DFT results

Ni (Fm-3m) by PET-OMat-S (machine-learned potential) -> average volume per atom 10.8 Å^3/atom [measured: volume = 10.94 Å³/atom (diffraction)]
Ta2MoN3 (P-6m2), (11-20) surface, 5.8 Å film by HISS (remark: doubtful: it includes the strain energy of another functional's geometry) -> surface energy per unit area 2.96 J/m^2
Cs₃RbK₂Bi₂ (P3m1, #156), Na-for-Rb substitution, 1 in 4 by PET-MAD-S 1.6+D3(BJ) (machine-learned potential) -> substitution energy 0.41 eV
HfPTe (Immm) by DFT (PBEsol) -> electronic density of states near the Fermi level (within about 0.2 eV) 0.081 states/eV per atom, VRH shear modulus G 54.39 GPa, Young's modulus (Voigt–Reuss–Hill average) 134.0 GPa, Hill-averaged Poisson ratio 0.232, isotropic aggregate V<sub>P</sub> 4.254 km/s, v<sub>t</sub> (polycrystal) 2.514 km/s
cubic Laves phase YCo2 (Fd-3m) by PBEsol+DMFT -> largest long-lived d-shell local moment in the paramagnetic state 0.408 μB, largest unscreened (instantaneous) d-shell local moment 1.507 μB
Sc2Ti2N3 (P-1), S substituting for N (next to 3 Sc and 3 Ti), 1 in 15 by DFT (r2SCAN) -> substitution energy 1.88 eV
HfZrPdS6 (P1) by PET-MAD-S 1.6 (machine-learned potential) -> VRH shear modulus G 19.92 GPa, Young's modulus (Voigt–Reuss–Hill average) 48.30 GPa, maximum phonon frequency at Γ (simulation cell) 475.0 cm^-1, Zr<sub>2</sub>PdS<sub>6</sub>–Hf<sub>2</sub>PdS<sub>6</sub> mixing energy (P-1 endmembers as reference) 0.069 meV atom⁻¹, Hill-averaged Poisson ratio 0.212, isotropic aggregate V<sub>P</sub> 3.389 km/s
V<sub>4</sub>AgTe<sub>8</sub> (001) surface (F-43m), film 5.4 angstroms in thickness by DFT (r2SCAN) -> surface energy per unit area 0.32 J/m^2
Mg<sub>2</sub>RuIn (0001) surface (P6<sub>3</sub>/mmc), film 12.5 angstroms in thickness by DFT (PBEsol) -> surface energy per unit area 1.04 J/m^2
BaAu<sub>3</sub>Si (I4mm), neutral Ba<sub>i</sub> defect, 25-atom simulation cell by DFT (r2SCAN) -> electronic density of states near the Fermi level (within about 0.4 eV) 0.358 states/eV per atom
Cs<sub>2</sub>PdS<sub>2</sub> (010) surface (Immm), film 18.4 angstroms in thickness by DFT (r2SCAN) -> ionization potential (IP) 3.81 eV
ordered Mg<sub>3</sub>In<sub>0.5</sub>Al<sub>0.5</sub> (P4/mmm) by rMS-RPBEl -> electronic density of states near the Fermi level (within about 0.4 eV) 0.417 states/eV per atom
AcSCl (110) surface (F-43m), film 22.1 angstroms in thickness by hybrid DFT (HSE06) -> average distance from each atom to its closest neighbor 2.990 angstrom, geometric slab thickness excluding atomic radii 20.48 angstrom, smallest interatomic separation 2.858 angstrom
ScHf<sub>2</sub>Al<sub>9</sub> (P4/mmm) by DFT (r2SCAN) -> electronic density of states near the Fermi level (within about 0.4 eV) 0.347 states/eV per atom
TaAu<sub>5</sub> (010) surface (Amm2), film 7.0 angstroms in thickness by hybrid DFT (HSE06) -> work function Φ 4.77 eV
CoCu<sub>3</sub>Au<sub>4</sub>In<sub>4</sub> (P2/m) by PET-OMat-S (machine-learned potential) -> VRH shear modulus G 34.10 GPa, Young's modulus (Voigt–Reuss–Hill average) 90.31 GPa, maximum phonon frequency at Γ (simulation cell) 227.7 cm^-1, CuAuIn–CoAuIn mixing energy (Imma endmembers as reference) -1.865 meV atom⁻¹, Hill-averaged Poisson ratio 0.324, isotropic aggregate V<sub>P</sub> 3.508 km/s